Calculated properties

Crystal	Symmetry	Case	Functional	Remark	Result	experimental value
tetragonal ordered Hg0.2Zn0.8S	I-4, #82	-0.8% equibiaxial strain in (001)	r2SCAN+SOC	-	volume 20.5 Å^3/atom	-
BaAsF	Cmcm	-1% biaxial strain in the (001) plane	GGA-PBEsol	without LO-TO splitting	highest Γ-point phonon frequency 253 1/cm	-
monoclinic Sc2InAl2N5	C2/m, #12	-	PET-MAD-S 1.6 (machine-learned potential)	-	formation enthalpy -1.37 eV/atom	-
AlB2-type yttrium disilicide	-	+3.6% [1-100] uniaxial strain, lateral dimensions fixed	HISS	-	electronic DOS in a window of about ±0.2 eV centered on the Fermi energy 0.562 states/eV per atom; average band velocity magnitude at EF 6.835 10⁵ m/s; uniaxial stress (+ tensile, − compressive) 1.390 GPa	-
monoclinic Ga2AlNAs2	Cm, #8	-	r2SCAN+D3(BJ)-ATM	-	electronic DOS in a window of about ±0.4 eV centered on the Fermi energy 0.075 states/eV per atom	-
orthorhombic Y3AgAu2Cu3In3	Imm2, #44	-	SOGGA	-	volume 18.8 Å^3/atom	-
TiHfIr2	P4/mmm	-	SevenNet-l3i5 (machine-learned potential)	-	Hill shear modulus 14.03 GPa; Young's modulus (Voigt–Reuss–Hill average) 41.03 GPa; elastic constant C11 179.8 GPa; elastic constant C12 176.3 GPa; elastic constant C13 177.8 GPa; elastic constant C33 254.8 GPa	-
LaBiO2Te	I4mm	-	WC	-	calculated band-gap energy 0.74 eV	-
trigonal BAl3P3As	P3m1, #156	-	SevenNet-l3i5 (machine-learned potential)	-	bulk modulus B 80 GPa	-
monoclinic In2SnI4	C2/m, #12	-	MS-B86bl	-	formation enthalpy -0.42 eV/atom	-
cubic MgHfIrZn	F-43m, #216	-	WC	-	electronic DOS in a window of about ±0.2 eV centered on the Fermi energy 0.554 states/eV per atom; average band velocity magnitude at EF 4.877 10⁵ m/s	-
orthorhombic Sr2AgAuAsPO8	Amm2, #38	-	HSE	-	calculated band-gap energy 2.53 eV	-
monoclinic Au2Al2SSe3	C2, #5	-	r²SCAN	without LO-TO splitting	highest Γ-point phonon frequency 392 1/cm	-
rhombohedral Au2PdSn	R3m, #160	-	PET-OMAD-S (machine-learned potential)	-	formation enthalpy -0.09 eV/atom	-
Ru2CuAl	Fm-3m	-	PET-OMat-S (machine-learned potential)	-	volume 13.3 Å^3/atom	-
cubic Ca2YAuO6	Fm-3m, #225	-	MACE-MPA-0 (machine-learned potential)	-	volume 14.1 Å^3/atom	-
ZnLi3	Pm-3m	-	HSEsol	-	calculated band-gap energy 0.00 eV	-
orthorhombic SrAg2GeSi	Fmm2, #42	-	r²SCAN	-	volume 20.8 Å^3/atom	-
tetragonal Ag2HgSnS4	I-42m, #121	-	HSE	-	electron band mass 0.13 m_e	-
cubic V3Te	Pm-3m, #221	-	r2SCAN+SOC	-	calculated band-gap energy 0.00 eV	-
trigonal ZrNbWN3	P-3m1, #164	-	r²SCAN	-	mass density 10.43 g/cm³; average nearest-neighbor distance ⟨dNN⟩ 2.181 Å; lattice parameter a 2.989 Å; lattice parameter c 16.88 Å; mean distance between the tungsten site and the 6 closest atoms 2.172 Å	-
tetragonal Cd2SnSiP4	I-4, #82	-	HISS+SOC	-	calculated band-gap energy 2.36 eV	-
SbS2	C2/m	-1% biaxial strain in the (001) plane	rVV10	-	calculated Eg (direct) 0.685 eV	-
anatase-type ZrO2	I41/amd	-	r²SCAN	-	calculated band-gap energy 4.48 eV	ZrO2 (P21/c): band gap 5.5 eV
CsRb2LuI6	R3	-	GGA-PBEsol	-	Hill shear modulus 2.84 GPa; Young's modulus (Voigt–Reuss–Hill average) 7.75 GPa; elastic constant C11 15.79 GPa; elastic constant C12 10.71 GPa; elastic constant C13 7.88 GPa	-
cubic Mn2OsSi	F-43m, #216	-	PET-OMat-S (machine-learned potential)	not the ground state	volume 12.2 Å^3/atom	-
cubic TiIrZnCu	F-43m, #216	-	PET-OMAD-S (machine-learned potential)	doubtful: the cell is unstable against strain in DFT	elastic constant C11 173.2 GPa; elastic constant C12 183.0 GPa; elastic constant C44 75.29 GPa	-
orthorhombic Mg2HgZnTe4	Pmm2, #25	-	MN15-L	-	calculated Eg (direct) 1.436 eV	-
KLaS2	R-3m	+1.5% uniaxial strain along [1-100]	PBEsol+D3	-	strain energy 1.370 meV atom⁻¹; uniaxial stress (+ tensile, − compressive) 1.032 GPa	-
tetragonal Sc2RuZn2	I4/mmm, #139	-	HSE	-	electronic DOS in a window of about ±0.2 eV centered on the Fermi energy 0.224 states/eV per atom	-
tetragonal Sc2ZrZn3	P4/mmm, #123	-	MACE-MPA-0 (machine-learned potential)	-	bulk modulus B 73 GPa	-
15R-SiC	R3m	+1.6% uniaxial strain along [11-20], other dimensions held	SevenNet-l3i5 (machine-learned potential)	-	strain energy 3.212 meV atom⁻¹; uniaxial stress (+ tensile, − compressive) 6.096 GPa	-